Formula; Symmetry; Case; measured; Functional; Remark; Result
HgLi₂SBr₂; Cmc2₁, #36; -; -; r2SCAN+rVV10; -; "hydrostatic piezoelectric coefficient 7.1 pC/N; least principal strain coefficient in a field along the polar axis -1.6 pC/N; largest piezoelectric shear coefficient 12.5 pC/N; largest coupling of a shear thickness vibration 1.9 %"
TaTl₃O₄; P6₃/m, #176; -; -; r2SCAN+rVV10; -; formation energy -1.8 eV per atom
NbBiS₂; P6₃/mmc, #194; -; -; r2SCAN, from the Fermi surface; -; mean plasma frequency 5.11 eV
Li₂Cs₃GeAs₃; P6̄2m, #189; -; -; r²SCAN; -; electronic permittivity by r2SCAN 6.10
In₃AgAs₂Se₂; P4̄m2, #115; -; -; r2SCAN+rVV10; -; volume 28 Å³ per atom
AlCdCl₄; C2/m, #12; -; -; r2SCAN+rVV10; -; volume 29 Å³ per atom
TlRbI₆; Pmn2₁, #31; -; -; r2SCANh; -; volume 44 Å³ per atom
AgO (silver monoxide); F4̄3m, #216; -; volume 13.96 Å³/atom (diffraction); r²SCAN; -; volume 16 Å³ per atom
PbSr₂O₃; P3̄m1, #164; -; -; r²SCAN; -; "density 6.86 g/cm³; energy above competing phases 68 meV/atom; cohesive energy 4.82 eV/atom"
Sr2HfTiO6; P21/c; -; -; r²SCAN; without LO-TO splitting; highest zone-center phonon 827 cm⁻¹
2H-molybdenum(IV) sulfide; P6₃/mmc, #194; -; volume 17.86 Å³/atom (diffraction); vdW-DF-cx; -; volume 18 Å³ per atom
AuLuTe₂; P4̄2₁m, #113; -; -; r2SCAN+rVV10; -; calculated band gap 0.5 eV
Ga₂PtLi; Fm3̄m, #225; compare: mixture; volume 13.87 Å³/atom (diffraction); RPBE; -; "volume in RPBE 15.12 Å³ per atom; formation energy in RPBE -0.594 eV per atom"
ZnAu(CN)3; Aem2; -; -; r2SCAN, of the electrons alone, at long wavelengths; -; "refractive index 1.678; birefringence 0.155"
Zn₂Mg₂KP₃; R3̄m, #166; -; -; PBEsol; -; formation energy -0.5 eV per atom
CaGeSb₂; P4/mmm, #123; -; -; PBEsol; -; "density 6.08 g/cm³; states at Fermi level 0.58 per eV per atom"